tetragonal Pb<sub>2</sub>AlNbO<sub>6</sub> [P4/mmm], +1.5% biaxial strain in the (001) plane; PBE; calculated minimum direct band gap 0.687 eV
HfTe2, sheet; PBE; DOS within ~0.2 eV of E<sub>F</sub> 0.243 states/eV per atom
orthorhombic gallium orthovanadate [Cmmm]; MACE-MPA-0 (machine-learned potential); cell volume per atom 10.3 Å³ per atom
Rb4HfPtBr12 [P-3m1]; HSE06; calculated minimum direct band gap 2.529 eV
hexagonal K<sub>6</sub>MnO<sub>4</sub> [P6<sub>3</sub>mc], spins alternating (0001) planes; PBE+U; largest atomic spin magnetic moment 4.413 μB
orthorhombic ZrWN<sub>2</sub> [Pmm2]; LDA; cell volume per atom 10.7 Å³ per atom
rock salt sodium bromide, at 4 GPa; PBE (remark: without LO-TO splitting); maximum zone-center phonon frequency (no LO-TO splitting) 174 cm⁻¹ [lab value: NaBr (Fm-3m): highest zone-centre phonon = 135 cm⁻¹ (film, far-infrared transmission)]
BaCaSb4 [Pm], +1.6% biaxial strain in the (001) plane, other dimensions held; r2SCAN (remark: doubtful); DOS within ~0.2 eV of E<sub>F</sub> 0.144 states/eV per atom
epsilon-cobalt monosilicide, +2.4% biaxial strain in the (111) plane; PBEsol; calculated band gap 0.00 eV
SiGe [P3m1], +1% uniaxial strain along [0001]; r2SCAN; E<sub>strain</sub> 1.246 meV atom⁻¹; uniaxial stress (tension positive) 1.717 GPa
TaNbTiN3 [P-62c]; PBEsol; formation energy per atom -1.50 eV per atom
orthorhombic GeSi<sub>3</sub>O<sub>8</sub> [Immm], +1.5% biaxial strain in the (010) plane; rigid-ion Morse (force field); lowest q = 0 optical phonon frequency ν<sub>opt</sub> (minus sign if imaginary) 56.09 cm⁻¹